Calculated properties

As measured, unstrained Cu3PSe4 (Pmn21) has a band gap of 1.35 eV (optical band gap). At the HSE06 level, cubic Cu₃PSe₄ (P4̄3m) ((001)-plane biaxial strain: -1%) (remark: doubtful) shows a theoretical smallest direct gap of 0.674 eV. At the HSE06 level, tetragonal LaAu₂Ga₂ (I4/mmm) shows a volume of 21 Å³/atom. According to PBEsol, B19 TiAu (Pmma) ((001)-plane biaxial strain: +1%) (remark: without LO-TO splitting) has a highest zone-center phonon of 228 cm-1. According to PET-OMAD-S (machine-learned potential), rock-salt SrO (Fm3̄m) ((110)-plane biaxial strain: +2.4%) has an energy relative to the unstrained cell of 10.45 meV/atom and a mean in-plane stress, positive in tension of 4.072 GPa. According to PBEsol, tetragonal SrNbNO₂ (P4mm) has a static dielectric constant of 35. Measurements on ZnSe (zinc blende, F-43m) find a highest zone-centre phonon of 205 cm⁻¹ (powder, 300 K, Raman scattering). At the HSE06 level, cubic ZnSe (Fm3̄m) (remark: without LO-TO splitting) shows a highest zone-center phonon of 34 cm-1. At the r2SCAN level, rhombohedral MgHgO₂ (R3̄m) shows an elastic constant C13 of 56.15 GPa, an elastic constant C33 of 438.2 GPa, an elastic constant C44 of 2.60 GPa and a Poisson's ratio (Hill average) of 0.381. At the PBEsol level, MgZn2SeTe2 (P3m1) shows an elastic constant C13 of 30.95 GPa, an elastic constant C33 of 89.04 GPa, an elastic constant C44 of 15.73 GPa, a Poisson's ratio (Hill average) of 0.325, a longitudinal speed of sound in a polycrystal of 3.870 km/s and a transverse speed of sound in a polycrystal of 1.970 km/s. According to MACE-MPA-0 (machine-learned potential), CrB-type MoB ((001)-plane biaxial strain: +1.6%) has an energy relative to the unstrained cell of 10.98 meV/atom and a mean in-plane stress, positive in tension of 10.22 GPa. According to AM05, hexagonal RbLiSe (P6̄m2) has an electron effective mass of 0.28 m_e. According to r2SCAN0, HgO (Pmmn) has a theoretical smallest direct gap of 2.845 eV. As measured, ZrAs (P63/mmc) at ambient pressure has a resistivity of 393 μΩ cm (powder, 300 K, four-lead). At the PBEsol level, TiP-type ZrAs (under 10 GPa) shows a resistivity at 300 K of 25 μΩ cm. At the PET-OMat-S (machine-learned potential) level, rhombohedral Al₅PAs₃Sb (R3m) shows a lowest optical phonon at the zone centre (negative if imaginary) of 44.09 cm⁻¹, a mean lattice thermal conductivity at 300 K of 25.55 W/(m K), a lattice thermal conductivity across the c axis at 300 K of 31.83 W/(m K) and a mean lattice thermal conductivity at 300 K with a single isotope of each element of 25.71 W/(m K). According to PBEsol, K2SrSiO4 (I-42m) (remark: doubtful: the cell is unstable against strain in DFT) has an elastic constant C11 of 109.7 GPa, an elastic constant C12 of 3.04 GPa, an elastic constant C13 of 22.89 GPa, an elastic constant C33 of 156.8 GPa and an elastic constant C44 of 6.47 GPa. At the GW (G0W0@PBEsol) level, Si2N2O (Cmc21) (-0.8% biaxial strain in the (100) plane) shows a theoretical band gap of 7.2 eV. At the r2SCAN level, monoclinic Cd₂Sn₂P₃Sb (C2) shows a theoretical smallest direct gap of 0.428 eV.